Calculated properties

[GLLB-SC] monoclinic C9H10N2 (P21): computed smallest direct gap = 6.146 eV
[DD-r2SCANH] triclinic C14H4S12 (P-1): computed smallest direct gap = 2.722 eV
[evGW0@r2SCAN] orthorhombic BaCu2Se2: computed smallest direct gap = 1.204 eV [measured: band gap 1.8 eV (powder, 295 K, diffuse reflectance)]
[r2SCAN+D3(BJ)] C13H6F3I2N (P212121), at 6 GPa (remark: doubtful: the cell isn't fully relaxed): computed smallest direct gap = 1.769 eV
[HSE06] Cd5Be3S7Te (Cm): computed smallest direct gap = 2.361 eV
[HSE06] trigonal ScGe2InTe5 (P3m1), fixed ScGe2BiTe5 cell: computed smallest direct gap = 1.065 eV
[rev-vdW-DF2] hexagonal YHI2 (P63/mmc): computed smallest direct gap = 3.029 eV
[GW (G0W0@r2SCAN)] monoclinic Bi3GaS3Te3 (Pm), ε_biax = +1.2% in the (001) plane: computed smallest direct gap = 1.234 eV, median energy of optical transitions = 3.535 eV
[HSE06] monoclinic FePSe (P21/c), +0.75% strain applied along the [001] axis: computed smallest direct gap = 1.356 eV, hole effective mass (harmonic mean over directions) = 1.226 m_0, strain energy = 0.866 meV atom⁻¹, stress along the uniaxial loading direction (positive for tension) = 2.714 GPa
[HSE06+D3(BJ)] triclinic C11H12FIN4O3 (P1), under 1 GPa pressure: computed smallest direct gap = 3.975 eV, hole effective mass (harmonic mean over directions) = 2.101 m_0
[LAK] orthorhombic Zn2OCl2 (Fddd), +0.5% strain applied along the [001] axis: computed smallest direct gap = 3.191 eV
[r2SCAN+D3(BJ)] monoclinic C18H10Cl2As2 (P21/c): computed smallest direct gap = 2.796 eV
[HSE06] In2GeF6 (C2/m), on the lattice of In2TiF6: computed smallest direct gap = 3.647 eV, median energy of optical transitions = 6.141 eV
[rVV10] monoclinic C5FeO5 (C2/c), ε_biax = -2% in the (001) plane: computed smallest direct gap = 3.382 eV
[M11] Ba2HfSTe2Se (Immm): computed smallest direct gap = 5.391 eV
[rVV10] CF4 phase II: computed smallest direct gap = 9.071 eV
[HSE06] hexagonal GaB2As3 (P63mc), ε_biax = +1% in the (0001) plane: computed smallest direct gap = 0.846 eV
[mBEEF] Mg3P2 (C2/m), -2.4% biaxial strain in the (001) plane: computed smallest direct gap = 2.564 eV [measured: unstrained Mg3P2 (Ia-3): band gap 1.6 eV (approximate value)]
[HSE06+D3] 1T-HfSe2 (P-3m1), +4.5% uniaxial strain along [1-100], other dimensions held: computed smallest direct gap = 1.985 eV, hole effective mass (harmonic mean over directions) = 0.271 m_0, stress along the uniaxial loading direction (positive for tension) = 4.899 GPa [measured: unstrained HfSe2 (1T, P-3m1): smallest direct gap 2.02 eV (reflectivity)]
[r2SCAN] Rb2SrSn2Se4 (C2/m): computed smallest direct gap = 1.031 eV
[r2SCAN] trigonal Ga5AlP5As (P3m1): computed smallest direct gap = 1.492 eV
[DD-r2SCANH] triclinic C4H6N4O3S2 (P-1), under 2 GPa pressure: computed smallest direct gap = 5.849 eV
[r2SCAN] triclinic C5H4N2O3S2 (P-1), (001) in-plane biaxial strain of -3.6%, no out-of-plane cell relaxation: computed smallest direct gap = 2.437 eV
[r2SCAN] trigonal Li2SnF6 (P321), ε_biax = +1% in the (10-10) plane: computed smallest direct gap = 6.459 eV
[HSE06] delafossite ScAgO2 (R-3m): computed smallest direct gap = 4.192 eV
[HSE06] trigonal Be3Hg3SeTe5 (P3m1), -1% strain applied along the [0001] axis: computed smallest direct gap = 0.491 eV
[r2SCAN] Pb3Sn2S3Te2 (R3m): computed smallest direct gap = 0.325 eV
[HSE12s] monoclinic La2SiO5 (C2/c), (001) in-plane biaxial strain of +3%, no out-of-plane cell relaxation: computed smallest direct gap = 5.708 eV
[HSE06] rhombohedral SnGeO3 (R-3), -1% strain applied along the [11-20] axis: computed smallest direct gap = 3.924 eV
[PBEsol] tetragonal AgGaS2 (remark: doubtful: two programs disagree under PBEsol): computed smallest direct gap = 0.828 eV [measured: band gap 2.7 eV]
[evGW0@r2SCAN] tetragonal MgCd6ZnS8 (P-42m), under 1 GPa pressure: computed smallest direct gap = 2.708 eV
[HSE06] monoclinic Cu2CdGeSe3Te (Cm): computed smallest direct gap = 0.775 eV